Within GW (G0W0@PBE), tetragonal PbTiO3 is found to have a computed smallest direct gap of 3.804 eV. PbSrHf2O6 (space group Pmm2, no. 25) was studied in PBE, where its density equals 8.543 g/cm³, its mean distance to the nearest neighbour equals 2.166 Å, its lattice constant a equals 4.148 Å, its lattice constant b equals 8.319 Å, its lattice constant c equals 4.212 Å and its mean distance from the Pb site to its 12 nearest neighbours equals 3.015 Å. Ba4MnOs2O12 (space group R3m, no. 160) was studied in PBE+U, where its largest spin moment on one atom equals 4.390 μB. Within rev-vdW-DF2, AlBSb2 (space group C2/m) is found to have a density of 4.919 g/cm³, a mean distance to the nearest neighbour of 2.219 Å, a lattice constant a of 13.63 Å, a lattice constant b of 3.964 Å, a lattice constant c of 7.126 Å and a β of the conventional cell of 99.48 °. HfNb3O8 (space group Immm) (at 12 GPa) was studied in r²SCAN, where its volume equals 11.5 Å³/atom. Within LDA+U, Cs2CuSbF6 (space group P4/mmm, no. 123) is found to have a hole mass (harmonic mean over directions) of 1.553 m_e. V2H (space group C2/m) (+3% biaxial strain in the (001) plane) was studied in PET-MAD-S 1.6 (machine-learned potential), where its energy relative to the unstrained cell equals 11.16 meV/atom and its mean in-plane stress, positive in tension equals 6.263 GPa. Within r²SCAN, CdSiNSb (space group P3m1, no. 156) (ε_[1-100] = +1.5%, uniaxial) is found to have a volume of 21.4 Å³/atom. Within PBEsol, HfO2 (space group P3_121, no. 152) (remark: doubtful) is found to have a volume of 24.2 Å³/atom. Measurements on HfO2 (P21/c) find a volume of 11.53 Å³/atom (diffraction). A two-dimensional crystal of MoO3 (under an in-plane biaxial strain of +2%) was studied in PBEsol, where its ionization energy equals 8.61 eV. A sheet of MoS2 (+1.6% uniaxial strain in its plane, at right angles to a shortest lattice vector, other dimensions held) was studied in PW91, where its computed smallest direct gap equals 1.595 eV. Li2PbGa (space group P4/mmm, no. 123) was studied in PBE (remark: without LO-TO splitting), where its highest zone-center phonon frequency equals 340 cm-1. Within PBE0@PBE, BaPb2As2O8 (space group P1, no. 1) (-1% biaxial strain parallel to (010)) is found to have a computed smallest direct gap of 5.800 eV. Within PBEsol, CuGaO2 (space group P3m1) is found to have a net magnetic moment of 0.03 μB/atom. Zn2Ga2S5 (space group P-3m1) was studied in PBE+D3 (remark: doubtful: it includes the strain energy of another functional's geometry), where its formation energy equals -0.64 eV/atom. Within PBE, CaTiO2Te (space group P4/mmm, no. 123) is found to have an elastic constant C33 of 119.7 GPa, an elastic constant C44 of 19.56 GPa, a Poisson's ratio (Hill average) of 0.271, a longitudinal speed of sound in a polycrystal of 5.824 km/s, a transverse speed of sound in a polycrystal of 3.264 km/s and an elastic Debye temperature of 410.2 K. Sn3N4 (space group I-43d, no. 220) was studied in PBE, where its bulk modulus equals 81 GPa. In experiments on Sn3N4 (γ, spinel, Fd-3m), the bulk modulus is 149 GPa (equation of state). rutile GeO2 (space group P42/mnm) (-0.5% biaxial strain in the (001) plane) was studied in PBE, where its mean electron effective mass equals 0.23 m_e. Mo2GaC MAX phase (space group P6_3/mmc, no. 194) (+2.4% biaxial strain parallel to (0001)) was studied in LDA, where its density of states within about 0.2 eV of the Fermi level equals 0.578 states/eV per atom. Within PBEsol, Pt2PdIrSi4 (space group Pm, no. 6) (lattice fixed to that of Pt2PdNiSi4) is found to have a density of states within about 0.2 eV of the Fermi level of 0.225 states/eV per atom. Within PBEsol, HfCo6Ge6 (space group P6/mmm) (+2.4% biaxial strain in the (0001) plane) is found to have a density of states within about 0.4 eV of the Fermi level of 0.730 states/eV per atom and a mean in-plane stress, positive in tension of 7.625 GPa. Within PBEsol, HfGeO4 (space group P-4m2, no. 115) (remark: doubtful) is found to have a mean electronic relative permittivity of 5.798 and a long-wavelength refractive index (mean over directions) of 2.408. Within HSE03, a two-dimensional crystal of Pb2SSe is found to have a computed smallest direct gap of 1.656 eV. B2 YAu was studied in CHGNet 0.3.0 (machine-learned potential), where its volume equals 23.6 Å³/atom. Experimentally, YAu (Pm-3m) has a volume of 22.54 Å³/atom (diffraction).